Simulation summary

crystal  space group  method  result  measured
rhombohedral Rb2RuOs3O12  R-3m  r2SCAN  Os–O nearest-neighbor distance 1.87 angstrom; Ru–O nearest-neighbor distance 1.94 angstrom; Rb–O nearest-neighbor distance 3.12 angstrom  -
orthorhombic Ba3Pb5  Cmcm  r2SCAN  volume 37 Å3/atom  volume = 35.91 Å³/atom (diffraction)
tetragonal La2YAl2  P4/mbm  r2SCAN  average atomic basin volume of lanthanum from Bader analysis 28.1 Å³; average atomic basin volume of yttrium from Bader analysis 27.1 Å³; average atomic basin volume of aluminum from Bader analysis 34.4 Å³  -
tetragonal Ca5Cd3  P4/mmm  r2SCAN  resistivity–mean free path product along the worst axis 14.8 ×10⁻¹⁶ Ω m²  -
hexagonal HfTiAl  P63/mmc  r2SCAN  ωp 3.57 eV; √⟨v_F²⟩ 3.25 ×10⁵ m/s; figure of merit ρ0λ 13.0 ×10⁻¹⁶ Ω m²; min. plasma freq. 3.24 eV; ωp,max 4.14 eV; ρλ along the most favorable axis 10.5 ×10⁻¹⁶ Ω m²  -
tetragonal ScTaGe  P4/nmm  r2SCAN  ωp 3.67 eV; √⟨v_F²⟩ 4.74 ×10⁵ m/s; figure of merit ρ0λ 18.7 ×10⁻¹⁶ Ω m²; min. plasma freq. 2.50 eV; ωp,max 4.13 eV; ρλ along the most favorable axis 15.5 ×10⁻¹⁶ Ω m²  -
monoclinic Y2S3  C2/c  r2SCAN+rVV10  m*_DOS (electrons) 1.5 m0; NC (300 K) 4.7e+19 cm^-3; energy distance from the lowest conduction band to the next 0.32 eV; mh* 1.4 m0; effective hole mass for density of states calculations 2.1 m0; NV (300 K) 7.6e+19 cm^-3  -
La2RuZn16  R3m  r2SCAN  DOS at the Fermi level 0.40 per eV per atom  -
rhombohedral Pb3EuI8  R-3m  r2SCAN+rVV10  average atomic basin volume of lead from Bader analysis 26.9 Å³; average atomic basin volume of europium from Bader analysis 21.9 Å³; average atomic basin volume of iodine from Bader analysis 50.6 Å³  -
orthorhombic Y2AlSi3  Fmmm  r2SCAN  ε′(633 nm) -10; optical dielectric constant (imaginary part, 633 nm) 25  -
tetragonal V2Ni9Ge  P4/mmm  r2SCAN  number of 4p electrons per germanium atom in filled states 3.2; band center ε_4p − EF of occupied Ge states -5.05 eV  -
orthorhombic Li2MgHgF8  Cmmm  r2SCAN  effective mass of electrons along the crystallographic c axis 3.1 m0; electron effective mass along b 8.4 m0; electron m* (∥ a) 12 m0  -